DFT (PBEsol) predicts that CrHf2Ge2TaN8 [P2221] has a volume of 11.2 Å³ per atom.

DFT (r2SCAN) predicts that potassium chromium fluoride (KCrF3) [Pnma] has a volume of 14.5 Å³ per atom. When KCrF3 (I4/mcm) is measured, the volume is 14.69 Å³/atom (diffraction).

vdW-DF3-opt2 predicts that Na4Li2GeSbS2 [Pm] has a volume of 21.9 Å³ per atom.

r2SCAN+rVV10 gives (NO)(PF6) [R3] a volume of 11.6 Å³ per atom.